Simulation summary

Within MACE-MPA-0 (machine-learned potential), GeSi2 in P-3m1 is found to have a volume of 21.3 Å^3/atom.

Within DFT (PBE), Pb2ZrTiO6 in P4/mmm, no. 123 is found to have a volume of 13.6 Å^3/atom.

CdZnSSe in Pmm2, no. 25 (+2.4% [010] uniaxial strain) was studied in CHGNet 0.3.0 (machine-learned potential), where its volume equals 24.8 Å^3/atom.

wurtzite HgS was studied in BLYP, where its volume equals 29.0 Å^3/atom. Measurements on HgS (F-43m) find a volume of 25.05 Å³/atom (diffraction).

Ag3Cu3Al2 in R-3m, no. 166 was studied in DFT (PBE), where its volume equals 15.0 Å^3/atom.

Ba2TiZrO6 in P4/mmm (at 1.5 GPa) was studied in PET-OMAD-S (machine-learned potential), where its volume equals 13.5 Å^3/atom.

SnZr2CGe2 in I-4m2, no. 119 was studied in LAK, where its volume equals 24.8 Å^3/atom.

CsVWO6 in Imma was studied in PBE+U, where its volume equals 15.0 Å^3/atom.

Within PET-OMAD-S (machine-learned potential), C15 LaNi2 in Fd-3m, no. 227 (-4.5% equibiaxial strain in (001)) is found to have a volume of 15.3 Å^3/atom. Experimentally, unstrained LaNi2 (Fd-3m) has a volume of 15.86 Å³/atom (diffraction).

zinc-blende CdS (+1% equibiaxial strain in (001)) was studied in DFT (PBE), where its volume equals 26.2 Å^3/atom. In experiments on unstrained CdS (F-43m), the volume is 24.81 Å³/atom (diffraction).

Within SevenNet-0 (machine-learned potential), Ag4CuNiIn2 in Pmm2, no. 25 is found to have a volume of 17.1 Å^3/atom.

Within PET-MAD-S 1.6+D3(BJ) (machine-learned potential), trigonal LiNbO3 (-1% [11-20] uniaxial strain) is found to have a volume of 10.3 Å^3/atom. In experiments on unstrained LiNbO3 (R3c), the volume is 10.62 Å³/atom (300 K, diffraction).

Ca3BN3 in P4/mmm, no. 123 was studied in DFT (PBEsol), where its volume equals 14.3 Å^3/atom. In the lab, it shows a volume of 14.78 Å³/atom (diffraction).

Within DFT (PBE), Hf4AuCuAl6 in C2/m is found to have a volume of 17.1 Å^3/atom.

β-Mg2P2O7 (+0.8% equibiaxial strain in (001)) was studied in DFT (PBEsol), where its volume equals 10.8 Å^3/atom. In experiments on unstrained Mg2P2O7 (C2/m), the volume is 10.69 Å³/atom (diffraction).

MgZnO2 in P3m1, no. 156 (at 7.5 GPa) was studied in DFT (PBE), where its volume equals 11.6 Å^3/atom.

Within DFT (PBE), LaLuTa2O8 in C2, no. 5 (+1% equibiaxial strain in (001)) is found to have a volume of 13.2 Å^3/atom.

B2SbP in P-4m2, no. 115 was studied in DFT (PBEsol), where its volume equals 14.5 Å^3/atom.

SnGe4Pb in P3m1, no. 156 was studied in DFT (PBEsol), where its volume equals 27.6 Å^3/atom.

gamma-Ta5Si3 was studied in DFT (PBE), where its volume equals 16.2 Å^3/atom. Experiment gives Ta5Si3 (I4/mcm) a volume of 15.76 Å³/atom (diffraction).

Within MACE-MPA-0 (machine-learned potential), SnSi7 in P-43m, no. 215 (-1% equibiaxial strain in (001)) is found to have a volume of 22.0 Å^3/atom.

SnSi4C3Ge2 in R3m, no. 160 (at 4 GPa) was studied in GFN1-xTB (tight binding), where its volume equals 15.4 Å^3/atom.

Zn2SeTe in R3m, no. 160 (+1% [0001] uniaxial strain) was studied in DFT-LDA, where its volume equals 24.7 Å^3/atom.

Al2PAs in P3m1, no. 156 (at 0.5 GPa) was studied in PET-OMat-S (machine-learned potential), where its volume equals 22.0 Å^3/atom.

CaCN2 in R-3m, no. 166 (+0.5% equibiaxial strain in (0001)) was studied in SevenNet-0 (machine-learned potential), where its volume equals 15.0 Å^3/atom. In the lab, unstrained CaCN2 (R-3m) shows a volume of 14.54 Å³/atom (diffraction).

Within RPBE, tetragonal BaCu2S2 (-1% [100] uniaxial strain) is found to have a volume of 20.3 Å^3/atom. In the lab, unstrained BaCu2S2 (Pnma) shows a volume of 19.51 Å³/atom (diffraction).

Within r2SCAN meta-GGA, WC-type MoN in P-6m2, no. 187 is found to have a volume of 10.1 Å^3/atom. Measurements on MoN (P63mc) find a volume of 10.01 Å³/atom (diffraction).

TaMoCN in P3m1, no. 156 was studied in r2SCAN meta-GGA, where its volume equals 10.7 Å^3/atom.

Within PET-MAD-S 1.6 (machine-learned potential), Mg5HgS3Te3 in P3m1, no. 156 is found to have a volume of 28.4 Å^3/atom.

Within PET-OMat-S (machine-learned potential), NbMo3N4 in P2/m, no. 10 (-0.5% [001] uniaxial strain) is found to have a volume of 10.3 Å^3/atom.

GeZrN2 in P4/mmm, no. 123 was studied in PET-OMat-S (machine-learned potential), where its volume equals 12.2 Å^3/atom.

Within DFT (PBEsol), Rb2PtCl4 in P4/mmm is found to have a volume of 31.5 Å^3/atom.